| Crystal | Symmetry | Case | Functional | Remark | Result | observed |
|---|---|---|---|---|---|---|
| Ga₅NiSc | P4/mmm | - | MS1 | - | DOS near E_F (about ±0.2 eV) 0.354 states/eV per atom | - |
| AlGa₂PSb₂ | P3m1 | - | PET-OMat-S (machine-learned potential) | - | mean atomic volume 26.7 Å^3/atom | - |
| RhFr₂F₅ | P4/mmm | -1% biaxial strain in the (001) plane | r²SCAN | - | total magnetic moment per atom 0.00 Bohr magnetons per atom | - |
| Ga₅P₃Sb₂ | I-4m2 | - | PET-OMAD-S (machine-learned potential) | - | G_VRH 35.39 GPa; polycrystalline Young's modulus (Hill) 89.83 GPa; elastic stiffness constant C11 119.3 GPa; elastic stiffness constant C12 27.25 GPa; elastic stiffness constant C13 49.11 GPa; elastic stiffness constant C33 94.60 GPa | - |
| Cu₂K₂SeS | C2/m | - | PET-MAD-S 1.6 (machine-learned potential) | - | E_form -0.85 eV/atom | - |
| 3C-aluminum nitride | - | +3.6% shear strain between [001] and [110] | PET-OMAD-S (machine-learned potential) | without LO-TO splitting | ω_max(Γ) 656 cm⁻¹ | AlN (F-43m): highest zone-centre phonon 646 cm⁻¹ (film, infrared spectroscopic ellipsometry) |
| Zr3S4Te2 | P-3m1 | - | rVV10 | - | mean atomic volume 25.8 Å^3/atom | - |
| WCr5 | Cmmm | - | PET-OMat-S (machine-learned potential) | - | mean atomic volume 12.4 Å^3/atom | - |
| ZnHf₂La | P4/mmm | - | AM05 | - | DOS near E_F (about ±0.2 eV) 0.634 states/eV per atom; average electron speed at the Fermi level 3.414 10⁵ m/s | - |
| Zn₄Ca₃BaGe₄ | C2/m | -0.8% uniaxial strain along [001] | r²SCAN | - | DOS near E_F (about ±0.4 eV) 0.197 states/eV per atom; strain energy per atom 0.607 meV/atom; axial stress under uniaxial loading (tensile positive) -1.045 GPa | - |
| phosphorus trichloride | P6₃ | - | HSE06+D3 | - | lattice parameter a 6.694 Å; cell length c 6.811 Å; mass per unit volume 1.725 g cm⁻³; average nearest-neighbour interatomic distance 2.042 Å; smallest first-neighbour distance of chlorine 2.042 Å; longest Cl–neighbour distance in the first coordination sphere 2.042 Å | - |
| RuRh2In3 | P4/mmm | - | HSE06 | - | DOS near E_F (about ±0.4 eV) 0.236 states/eV per atom; frequency of the highest optical mode at Γ in the computed cell 227.7 cm⁻¹ | - |